Calculated properties

Formula  Space group  Case  Theory  Result  experiment
CaTa2O6  Pbcn  -  r²SCAN  calculated VBM–CBM gap 4.87 eV  CaTa2O6 (phase not stated): band gap 4.0 eV
cubic Co3 Nb4 Ni1 Sn4  P-43m  (310) face, spin polarization neglected  r²SCAN  specific surface energy 2.23 J/m²  -
CdGa2Se4  R3  -  r2SCAN+rVV10  calculated VBM–CBM gap 1.86 eV  CdGa2Se4 (defect chalcopyrite, I-4): band gap 2.43 eV (298 K)
Li2NiGe  F-43m  -  r2SCAN+rVV10  net magnetization 0.00 μ_B/atom  -
cubic triiron silicide (Fe3Si)  Pm-3n  -  r²SCAN  largest local moment 2.65 μB; μ_0M_s 1.91 T; abs(P(EF)) 10 %; energy gain of the FM state over the most stable alternative spin configuration 174 meV per magnetic atom  Fe3Si (Fm-3m): ordered moment 1.2 μB (for Fe), saturation magnetisation 1.24 T
orthorhombic Hf1 Ir1  Cmcm  (111) face  r²SCAN  E_vac − EF 4.04 eV  -
monoclinic Al19 As20 S18 Sb3 Zn20  Cm  -  r2SCANh  E_form -0.74 eV per atom  -
orthorhombic Al1 P1 Se4 Si1 Zn2  C222_1  (170) face  r²SCAN  specific surface energy 0.58 J/m²  -
cubic strontium orthogermanate (Sr2GeO4)  Fd-3m  -  r²SCAN  bulk modulus 120 GPa  -
GeSi8C9  P3m1  -  HSE06+D3  calculated VBM–CBM gap 2.88 eV  -
cubic Cd1 Rh2 S4  Fd-3m  -  HSE  calculated min. direct gap 2.12 eV; calculated band gap with SOC 1.95 eV  -
orthorhombic B3 Ir3 Ru2  Amm2  (013) face  r²SCAN  specific surface energy 2.49 J/m²  -